Compound	Space group	Case	Method	Remark	Result	experiment
zinc-blende CdS	-	-	SCAN+rVV10	-	V/N 24.9 Å³/atom	volume 24.81 Å³/atom (diffraction)
orthorhombic GaSe	Pnnm, No. 58	-	r2SCAN+D4	-	formation energy -0.58 eV atom⁻¹	GaSe (phase not stated): formation enthalpy -161.2 kJ/mol
cubic Pd	Fm-3m, No. 225	(111) in-plane biaxial strain of +0.75%	PET-MAD-S 1.6 (machine-learned potential)	-	E_strain 1.169 meV/atom; average of the two in-plane principal stresses (tension taken as positive) 1.694 GPa	-
Ge3C	R-3m	+2.4% biaxial strain in the (0001) plane, other dimensions held	DFT-r2SCAN	-	density of states within about 0.2 eV of the Fermi energy 0.048 states/eV per atom; E_strain 13.77 meV/atom; average of the two in-plane principal stresses (tension taken as positive) 5.054 GPa	-
B20 NiSi	P213, No. 198	-2.4% uniaxial strain parallel to [111]	PET-OMat-S (machine-learned potential)	-	min. optical phonon freq. at Γ (imag. as negative) 117.0 1/cm	-
tetragonal Mg2N2Zn	I4/mmm, No. 139	uniaxially strained by +2% along [100], zero transverse strain	r2SCAN+D4	-	calculated lowest direct band-gap energy E_dir 0.749 eV	-
AuRhO2	P63/mmc	-	DFT-PBEsol	-	elastic constant C13 165.7 GPa; elastic constant C33 380.4 GPa; elastic constant C44 31.93 GPa; Hill-averaged Poisson ratio 0.382; longitudinal wave velocity of the polycrystalline aggregate 4.845 km s⁻¹; polycrystalline transverse sound velocity 2.118 km s⁻¹	-
Cu2CaSnSe3S	Cm	-	DFT-r2SCAN	without LO-TO splitting	top zone-centre optical mode 329 1/cm	-
orthorhombic CNTaZr	Pmm2, No. 25	-	PET-OMat-S (machine-learned potential)	-	V/N 11.7 Å³/atom	-
tetragonal CuIn4Ni2	I4/mmm, No. 139	-	SevenNet-l3i5 (machine-learned potential)	-	min. optical phonon freq. at Γ (imag. as negative) -46.92 1/cm	-
PdCu4Sb	F-43m	-	DFT-HSE06	-	density of states within about 0.2 eV of the Fermi energy 0.349 states/eV per atom	-
monoclinic O6PbSnSr2	Cm, No. 8	-	DFT-PBEsol	-	ε(0) 12.3	-
rhombohedral HgO6Ti2Zn	R3, No. 146	-1.2% uniaxial strain parallel to [0001]	SCAN+rVV10	-	V/N 11.1 Å³/atom	-
monoclinic GeI2Sr4Te	P2/m, No. 10	-	PET-OMAD-S (machine-learned potential)	-	min. optical phonon freq. at Γ (imag. as negative) 37.49 1/cm	-
tetragonal GeHfO8Zr2	I-42m, No. 121	-	r2SCAN+D3(BJ)	-	ε(0) 21.9	-
triclinic O3TiZn	P-1, No. 2	(001) in-plane biaxial strain of +2%	DFT-r2SCAN	-	ε(0) 23.2	unstrained O3TiZn (ilmenite, R-3): static permittivity 19 (ceramic, microwave, 10 GHz)
WMoSn	I4/mmm	+1% biaxial strain in the (001) plane	HSE12s	-	V/N 18.6 Å³/atom	-
rutile GeO2	P42/mnm, No. 136	applied [001]–[110] shear of +4.5%	DFT-PBEsol	-	ε(0) 14.3	unstrained GeO2 (P42/mnm): static permittivity 14.5 (single crystal, in the basal plane, infrared reflectance)
triclinic BrCl2P	P1, No. 1	-	RPA@r2SCAN	doubtful: it includes the strain energy of another functional's geometry	formation energy -0.65 eV atom⁻¹	-
KAuS	Cmcm	-	DFT-PBEsol	-	calculated lowest direct band-gap energy E_dir 2.150 eV	-
arsenopyrite-type IrN2	-	uniaxially strained by +1.5% along [100], zero transverse strain	DFT-HSE06	-	min. optical phonon freq. at Γ (imag. as negative) 180.4 1/cm	-
tetragonal Al2GaIn2N5	I-4m2, No. 119	-	DFT-PBEsol	-	calculated band-gap energy 1.01 eV	-
tetragonal In4PbS3	I4/mmm, No. 139	-	optB86b-vdW	-	calculated band-gap energy 0.00 eV	-
rhombohedral AlN4Sc2Y	R-3m, No. 166	(10-10) in-plane biaxial strain of +0.8%	PET-OMat-S (machine-learned potential)	-	min. optical phonon freq. at Γ (imag. as negative) 121.8 1/cm	-